* C49 titanium disilicide [Cmcm, No. 63], +0.75% uniaxial strain along [010]: PET-OMat-S (machine-learned potential) volume 14.5 Å³/atom; vs lab value: unstrained TiSi2 (Fddd): volume = 14.14 Å³/atom (diffraction)
* Sn$_2$GeSeTe$_2$ [P3m1, No. 156], -0.5% biaxial strain in the (0001) plane: DFT (LDA) (remark: doubtful: the gap is so narrow that the bands may be inverted) hole mass (harmonic mean over directions) 0.182 m_e
* CuGaAsCl [Cc, No. 9], -1.5% uniaxial strain along [010]: DFT (LDA) calculated smallest direct gap 0.446 eV
* HfGeZr2O8 [P1]: WC calculated smallest direct gap 3.869 eV
* copper aluminum dioxide [R3m, No. 160]: DFT-PBE density 4.425 g/cm³, mean distance to the nearest neighbour 1.837 Å, lattice constant a 3.128 Å, lattice constant c 16.28 Å, mean distance from the Al site to its 4 nearest neighbours 1.838 Å; vs lab value: CuAlO2 (rhombohedral, R-3m): density = 5.104 g/cm³ (X-ray)
* potassium fluoride [Fm-3m, No. 225], +3.6% biaxial strain in the (111) plane, other dimensions held: DFT-PBE (remark: without LO-TO splitting) highest zone-center phonon frequency 137 cm-1; vs lab value: unstrained KF (Fm-3m): highest zone-centre phonon = 185.8 cm⁻¹
* Pb2SSe, sheet: AM05 (remark: doubtful) ionization energy 4.40 eV
* YAlN2 [R-3m]: RPBE volume 11.8 Å³/atom
* TiMoGe$_4$ [P2/c, No. 13]: DFT (LDA) (remark: doubtful: it includes the strain energy of another functional's geometry) formation energy -0.33 eV/atom
* CoNiSnSi [P4mm], on the lattice of CoNiGeSi: DFT (LDA) mean distance to the nearest neighbour 2.250 Å, mean distance from the Sn site to its 6 nearest neighbours 2.401 Å
* zirconium(IV) molybdate, two-dimensional structure, +2% biaxial strain in its plane: DFT-PBE calculated band gap 3.18 eV
* GeSc$_2$Se$_4$, two-dimensional structure, +1.5% biaxial strain in its plane: r2SCAN+rVV10 (remark: doubtful) electron affinity 4.94 eV
* NiAgIn2 [P2/m]: DFT-PBEsol density of states within about 0.4 eV of the Fermi level 0.385 states/eV per atom
* FePI [Pmn2$_1$, No. 31], +2% uniaxial strain along [010]: DFT-PBEsol (remark: doubtful) lattice constant b 5.207 Å, shortest distance from I to its first shell of neighbours 2.583 Å, longest distance from I to its first shell of neighbours 2.892 Å
* CoNiIn$_2$ [P4/mmm, No. 123], -0.8% biaxial strain in the (001) plane: MACE-MPA-0 (machine-learned potential) energy relative to the unstrained cell 0.710 meV/atom, mean in-plane stress, positive in tension -0.917 GPa
* Nb$_2$VN$_3$ [Cm, No. 8]: DFT-PBE volume 10.2 Å³/atom